First-principles data

crystal  symmetry  functional  remark  result  measured
orthorhombic Co7 Ge1  Pmm2  r2SCAN  -  largest atomic moment 1.95 μB; magnetisation 1.58 T; size of the spin polarisation at Fermi level 55 %; lead of parallel spins over the best other order 111 meV per magnetic atom  -
tetragonal Co1 La1 N3  P4bm  r2SCAN  the magnetic order is undecided  largest atomic moment 1.24 μB; magnetisation 0.00 T; size of the spin polarisation at Fermi level 0.00 %  -
Hf2CoAs  P21/m  r2SCAN  -  largest atomic moment 0.78 μB; magnetisation 0.00 T; size of the spin polarisation at Fermi level 0.00 %; lead of parallel spins over the best other order -10 meV per magnetic atom  -
Mo6Fe11C5  C2/m  r2SCAN  -  largest atomic moment 2.93 μB; magnetisation 1.34 T; size of the spin polarisation at Fermi level 12 %; lead of parallel spins over the best other order 13 meV per magnetic atom  -
monoclinic Fe2 Pt5  C2/c  r2SCAN  -  largest atomic moment 3.44 μB; magnetisation 0.96 T; size of the spin polarisation at Fermi level 57 %; lead of parallel spins over the best other order 52 meV per magnetic atom  -
Co2Ir  Cm  r2SCAN  -  largest atomic moment 2.08 μB; magnetisation 1.38 T; size of the spin polarisation at Fermi level 46 %; lead of parallel spins over the best other order 70 meV per magnetic atom  -
rhombohedral Ni1 S3 Y4  R-3m  r2SCAN  the magnetic order is undecided  largest atomic moment 0.05 μB; magnetisation 0.03 T; size of the spin polarisation at Fermi level 1 %  -
monoclinic Ir1 La1 O4  P2_1/c  r2SCAN  -  largest atomic moment 0.74 μB; lead of parallel spins over the best other order -26 meV per magnetic atom  -
Bi2CuFeO6  R3  r2SCANh  -  largest atomic moment 3.77 μB; magnetisation 0.29 T; lead of parallel spins over the best other order 118 meV per magnetic atom  -
Sr2FeO4  I4/mmm  r2SCAN  the magnetic order is undecided  largest atomic moment 3.08 μB; magnetisation 0.48 T; size of the spin polarisation at Fermi level 33 %; lead of parallel spins over the best other order 1 meV per magnetic atom  ordered moment = 2.65 μB (for Fe, 1.8 K, neutron powder diffraction)
tetragonal Cu1 Lu2 O4  I4/mmm  r2SCAN+U  -  largest atomic moment 0.57 μB; magnetisation 0.00 T; lead of parallel spins over the best other order -176 meV per magnetic atom  -
monoclinic Mg2 Mn3 O8  C2/m  r2SCAN+U  -  largest atomic moment 2.63 μB; magnetisation 0.00 T; lead of parallel spins over the best other order -3 meV per magnetic atom  -
rhombohedral Al2 Co4 Cr1 Fe1  R-3m  r2SCAN  -  largest atomic moment 2.91 μB; magnetisation 1.03 T; size of the spin polarisation at Fermi level 70 %; lead of parallel spins over the best other order 76 meV per magnetic atom  -
tetragonal Cu6 Fe2 S12 Sn3 Zn1  I-4  r2SCAN  -  largest atomic moment 3.23 μB; magnetisation 0.00 T; lead of parallel spins over the best other order -6 meV per magnetic atom  -
cubic Co1 Fe7  Im-3m  r2SCAN+rVV10  -  largest atomic moment 2.81 μB; magnetisation 2.57 T; size of the spin polarisation at Fermi level 65 %; lead of parallel spins over the best other order 180 meV per magnetic atom  -
tetragonal Pu1 Sb1  P4/mmm  r2SCAN  the magnetic order is undecided  largest atomic moment 5.42 μB; magnetisation 0.00 T; size of the spin polarisation at Fermi level 0.00 %  Pu1 Sb1 (Fm-3m): ordered moment = 0.75 μB (single crystal, for Pu, neutron diffraction), saturation moment per atom = 0.335 μB (magnetization along the easy [100] axis)
tetragonal Nb8 V1  I4/mmm  r2SCAN  -  largest atomic moment 1.51 μB; magnetisation 0.00 T; size of the spin polarisation at Fermi level 0.00 %; lead of parallel spins over the best other order -40 meV per magnetic atom  -
cubic Al1 Gd3 O1  Pm-3m  r2SCAN+rVV10  -  largest atomic moment 7.01 μB; magnetisation 0.00 T; size of the spin polarisation at Fermi level 0.00 %; lead of parallel spins over the best other order -19 meV per magnetic atom  -
monoclinic As1 Cr1 Na1 O5  C2/c  r2SCAN+U  the magnetic order is undecided  largest atomic moment 1.79 μB; magnetisation 0.26 T; size of the spin polarisation at Fermi level 100 %; lead of parallel spins over the best other order 0.0 meV per magnetic atom  -
monoclinic N1 Sc6 Zr2  C2/c  r2SCAN  -  largest atomic moment 0.23 μB; magnetisation 0.18 T; size of the spin polarisation at Fermi level 6 %; lead of parallel spins over the best other order 5 meV per magnetic atom  -
tetragonal Co3 Fe8 O16 Zn1  P-4m2  r2SCAN+U  -  largest atomic moment 4.01 μB; magnetisation 1.20 T; lead of parallel spins over the best other order -77 meV per magnetic atom  -
Na2CuP2O7  C2/c  r2SCAN+U  -  largest atomic moment 0.73 μB; magnetisation 0.00 T; lead of parallel spins over the best other order -2 meV per magnetic atom  -
hexagonal Cr1 Nb1 O6 Ra2  P6_3/mmc  r2SCAN+U  -  largest atomic moment 2.35 μB; magnetisation 0.00 T; lead of parallel spins over the best other order -51 meV per magnetic atom  -
rhombohedral Np1 O12 Pu6  R-3  r2SCAN  -  largest atomic moment 4.10 μB; magnetisation 1.26 T; size of the spin polarisation at Fermi level 100 %; lead of parallel spins over the best other order 10 meV per magnetic atom  -